Calculated properties

compound; space group; case; theory; theoretical band gap E_g [eV]; measured
Ca2La4Pd3Pt3; I4/mmm; -; HISS; 0.00; -
CaCl6Na2Pb; R3; -; HSE06; 5.40; -
BInN4Sc2; Pm; -; MS2; 1.12; -
Cu2O; Pn-3m; P = 2 GPa; HSE06; 2.01; Cu2O (cuprite, Pn-3m) at ambient pressure: band gap 2.17 eV (single crystal, 1.2 K, optical absorption)
CuAu-ordered CuInS2; -; -; CAM-B3LYP+SOC; 3.90; CuInS2 (chalcopyrite): band gap 1.5 eV (direct, rounded value)
SbSc3Se2Te4; R3m; -; r2SCAN+rVV10; 0.35; -
O8SnZn6; Fm-3m; -; PBEsol+U; 1.40; -
TaTiZn; P4/nmm; -; HSE12s; 0.00; -